Calculated properties

* 6H-ZnS in P63mc, +1.6% biaxial strain in the (0001) plane: Stillinger-Weber (force field) volume 20 Å³/atom [measured: unstrained ZnS (8-layer polytype, P63mc): volume = 19.71 Å³/atom (diffraction)]
* GaCo3N in Pm-3m, No. 221, in the unit cell of Cr3GaN: PBEsol mean distance to the nearest neighbour 2.045 Å, mean distance from the Co site to its 2 nearest neighbours 1.889 Å
* CuNi4Co3 in P4mm, No. 99, under uniaxial strain of -2% in the [100] direction: PET-OMat-S (machine-learned potential) volume 11 Å³/atom
* trigonal Te in P3121, +2% biaxial strain in the (0001) plane: PET-MAD-S 1.6+D3(BJ) (machine-learned potential) energy relative to the unstrained cell 1.894 meV/atom, mean in-plane stress, positive in tension 0.408 GPa
* ReWS3Te, atomically thin sheet: r²SCAN density of states within about 0.2 eV of the Fermi level 0.499 states/eV per atom
* Pd3Au in Pm-3m, on the lattice of Cu3Au: r²SCAN theoretical band gap 0.0 eV
* NiCoMn2Sb2 in R3m, No. 160, +1.6% (11-20) biaxial strain, out-of-plane dimension fixed: PBE magnetic moment 1.2 μB/atom
* PtIrGeSi in Pmn21, No. 31: r²SCAN density of states within about 0.2 eV of the Fermi level 0.128 states/eV per atom
* HfZrN2 in R3m: PBE theoretical band gap 0.0 eV
* Al2TeSe in Fmmm: PBE volume 26 Å³/atom
* Cd2PtZn in P4/mmm, -3.6% biaxial strain in the (001) plane: rev-vdW-DF2 (remark: doubtful) mean Fermi velocity 9.570 10⁵ m/s
* alpha-AlLiO2 in R-3m, No. 166, (0001) plane strained biaxially by -1%: PBE+D3(BJ) (remark: without LO-TO splitting) highest zone-center phonon 732 cm-1
* δ-MoN in P63mc, No. 186, (0001) plane strained biaxially by -2%: PBEsol density of states within about 0.4 eV of the Fermi level 0.428 states/eV per atom, energy relative to the unstrained cell 17.57 meV/atom, mean in-plane stress, positive in tension -13.82 GPa
* NiPtCoFe in Pmm2, No. 25, under uniaxial strain of -1.6% in the [010] direction: PBE theoretical band gap 0.0 eV
* InGaSe2 in P-3m1: PBE+D3(BJ) hole mass (harmonic mean over directions) 0.135 m_e
* CuBr2 in C2/m, No. 12, (001) plane strained biaxially by +1.6%: LDA density of states within about 0.2 eV of the Fermi level 0.663 states/eV per atom, mean Fermi velocity 3.558 10⁵ m/s